Fe2Mo2O7(SeO3)2·H2O (C2/c): theory against experiment

Volume: calculated: r2SCAN+U 12.38 Å³/atom | experiment: 12.29 Å³/atom (293 K, diffraction)
Density: calculated: r2SCAN+U 4.19 g/cm³ | experiment: 4.223 g/cm³ (calculated from cell, X-ray diffraction)